1. half-Heusler HoNiSb: r2SCAN+D3 volume 20.4 Å³/atom; vs experiment: volume 20.46 Å³/atom (diffraction)